Calculated properties

PBEsol gives As2 C2 Ti1 V3 (P3m1) a ratio of the highest to the lowest resistivity by direction of 1.22, a phonon-limited resistivity at 300 K along the best direction of 20.92 μΩ cm, a resistivity at 300 K of a square wire 8 nm wide of 44.3 μΩ cm, a Drude lifetime of the electrons at 300 K of 19.3 fs, a plasma energy in PBEsol of 3.26 eV and a phonon-limited resistivity at 77 K by Ziman's formula of 1.64 μΩ cm.
phonons alone in PBEsol, at 300 K gives MgTi2CdC (P3m1) a mean free path of electrons at 300 K of 10.5 nm.
r2SCAN+rVV10 gives cesium trichlorostannate (R3m) a highest vibration at the zone centre, without the longitudinal shift of 116 cm⁻¹, a scattering efficiency of the strongest Raman line between 150 and 450 cm⁻¹ of 0.0 10⁻⁹ per cm and steradian and a scattering efficiency of all the Raman lines between 150 and 450 cm⁻¹, longitudinal ones aside of 0.0 10⁻⁹ per cm and steradian.
r2SCAN predicts that NaAg2 (Fd-3m) has an energy of formation of -0.07 eV/atom.
rev-vdW-DF2 gives Cs2HfF6 (P-3m1) a net moment of 0.00 μB/atom.
r2SCAN+rVV10, for the best-conducting or the mean polarisation gives O2 Sb1 Y2 (I4/mmm) an energy of the lowest plasmon for the best-conducting or the mean polarisation of 2.30 eV.
PBE gives Pd1 Sn2 (Fm-3m) an energy of formation of -0.38 eV/atom. As measured, Pd1 Sn2 (I41/acd) has a formation enthalpy of -150 kJ/mol (at 300 K, by direct drop calorimetry).
r2SCAN predicts that Cr1 Li1 Se2 (R-3m) has a density of 4.85 g/cm³, an energy above competing phases of 18 meV/atom and a cohesive energy of 3.63 eV/atom.
r2SCAN, with a core hole predicts that Al1 La1 Ni4 (Cmmm) (element: Ni) has a mean Ni 2p3/2 binding energy with a core hole of 852.28 eV and a range of the Ni 2p3/2 binding energies over the sites of 0.03 eV.
HSE06 predicts that antifluorite dirubidium oxide (Fm-3m) has a theoretical least direct gap of 3.50 eV.
PBEsol predicts that Cs3 Nb1 O4 (I-43m) has a density of 4.67 g/cm³.
r2SCAN gives caesium uranate (I4/mmm) (remark: without LO-TO splitting) a top optical phonon of 667 cm-1.
PBEsol predicts that URu3C (Pm-3m) has a shear modulus of 77 GPa and a Young's modulus of 212 GPa.
r2SCAN+rVV10 predicts that Br2 Pd1 Pt1 Se1 (Imm2) has a net moment of 0.00 μB/atom.
r2SCAN predicts that double perovskite Ba2InSbO6 has a theoretical band gap of 1.66 eV.
r2SCAN predicts that Ca2 H6 Os1 (Fm-3m) has a density of 4.89 g/cm³, an energy above competing phases of -257 meV/atom and a cohesive energy of 3.63 eV/atom.
r2SCAN predicts that LiAl2 (Fd-3m) has a volume of 18.3 Å³/atom.
at 0 K, r2SCAN+rVV10 gives gamma-Sr2GeSe4 a largest clamped Pockels coefficient r of 4.54 pm/V, a clamped n³r in the best direction of 58.8 pm/V and a largest clamped n³r over the permittivity along the field of 5.36 pm/V.
r2SCAN gives Mg1 Pd1 Tb2 (Fm-3m) an energy of formation of -0.41 eV/atom.
r2SCAN gives HgNbO3 (I4122) a net moment of 0.00 μB/atom.
r2SCAN gives Mn2ZnH (I-4m2) a largest atomic moment of 3.01 μB, a magnetisation of 1.81 T, a size of the spin polarisation at Fermi level of 24 % and a lead of parallel spins over the best other order of 16 meV per magnetic atom.
r2SCAN with spin-orbit coupling gives O3 Po1 Ra1 (Pm-3m) an inversion energy by r2SCAN (negative if inverted) of -2.26 eV.
r2SCAN predicts that Cu2 Si1 Te4 Zn1 (Pmn2_1) has a theoretical least direct gap of 0.68 eV. Measurements on Cu2 Si1 Te4 Zn1 (tetragonal, I-42m) find a band gap of 1.47 eV.
r2SCAN gives Al3 B8 W1 (Cmmm) a density of 5.70 g/cm³ and a states at Fermi level of 0.176 per eV per atom.
r2SCAN gives Ta4N5 (I4/m) a width of the clear window above the lowest plasmon of 0.00 eV, a width of the hyperbolic range of photon energy of 0.81 eV, a chroma C* of 8, a lightness L* of 85, a yellowness b* of 8 and a least plasma energy over polarisations of 2.97 eV.
derived from perturbation theory for the dielectric response (r2SCAN) gives Cs2 Sn1 Te4 Zr1 (P2/c) a largest principal Born charge of Zr of 7.05 e and a largest principal refractive index of 3.60.
r2SCAN, of the electrons alone, at long wavelengths gives hexagonal caesium magnesium chloride (P6_3/mmc) a refractive index of 1.615 and a birefringence of 0.012.
r2SCAN, of the electrons alone predicts that Ge1 Li2 Se3 (Cmc2_1) has a refractive index of 2.270 and a birefringence of 0.158.
r2SCAN+rVV10 predicts that Na2SiO3 (Cmc21) has a density of 2.68 g/cm³, an energy above competing phases of -52 meV/atom and a cohesive energy of 5.19 eV/atom. Experiment gives Na2SiO3 (Cmc21) a density of 2.61 g/cm³ (orthorhombic, 293 K).
r2SCAN predicts that Ca1 H1 Sb1 Zn1 (P4/nmm) has a mean linear thermal expansion at 300 K in the full quasi-harmonic approximation by r2SCAN of 21.3 10⁻⁶/K and an adiabatic warming under pressure at 300 K by r2SCAN of 10.1 K/GPa.
r2SCAN, of the electrons alone, at long wavelengths predicts that Be1 Cl4 Cu1 K1 (I-4) has a refractive index of 1.659 and a birefringence of 0.042.
r2SCAN+rVV10 gives C1 Co2 Lu1 Si1 (Cmcm) a width of the hyperbolic range of photon energy of 0.00 eV, a chroma C* of 3, a lightness L* of 77, a redness a* of 1, a yellowness b* of 3 and a least plasma energy over polarisations of 2.83 eV.